Simulation summary

KNbO3 (Amm2); GGA-PBE; V/N: 13.4 Å³/atom [observed: volume = 12.94 Å³/atom (diffraction)]